DFT (r2SCAN) run on In6Se7 in P2_1/m finished: calculated band gap = 0.18 eV; vs lab value: band gap = 0.52 eV (thermal activation of intrinsic conductivity)
GW (G0W0@PBEsol) run on rhombohedral barium titanate finished: calculated band gap = 3.99 eV; vs lab value: BaTiO3 (tetragonal, P4mm): band gap = 3.3 eV
GW (G0W0@PBE) run on K2SeO in P63mc finished: calculated band gap = 3.05 eV
DFT (r2SCAN) run on C5Si3, nanosheet, -0.8% biaxial strain in its plane finished: calculated band gap = 0.77 eV
PBE+D3(BJ) run on ZnGePAs in I212121, on the lattice of ZnSnPAs finished: calculated band gap = 0.00 eV
B3LYP run on ordered Sc0.5Al0.5N in R-3m finished: calculated band gap = 2.39 eV
DFT (PBEsol) run on FN2PTa2 in Pc finished: calculated band gap = 0.00 eV
PBE+D4 run on Cd2SSe in P3m1 finished: calculated band gap = 0.73 eV
PW91 run on B2 MnNi in Pm-3m (remark: not the ground state) finished: calculated band gap = 0.00 eV; vs lab value: MnNi (L1_0, P4/mmm): band gap = 0 eV (a metal, no gap)
PBEsol0 run on B4AlNP4 in R3m finished: calculated band gap = 2.53 eV
DFT (PBE) run on Sr2MgWO6 in I4/m finished: calculated band gap = 3.07 eV; vs lab value: optical gap = 3.6 eV (onset of absorption, approximate)
HSEsol run on SnSiO4 in P21 finished: calculated band gap = 4.21 eV
DFT (PBEsol) run on CHfSiW in R3m, +2% uniaxial strain along [1-100], other dimensions held finished: calculated band gap = 0.00 eV
MS2 run on In (indium) in Pm-3m finished: calculated band gap = 0.00 eV; vs lab value: In (I4/mmm): band gap = 0 eV (a metal, no gap)
DFT (PBE) run on Ge2PbSi in P3m1, +1.5% biaxial strain in the (0001) plane finished: calculated band gap = 0.00 eV
PBEsol+D3(BJ) run on AsAu2O8Sb in C2 finished: calculated band gap = 1.74 eV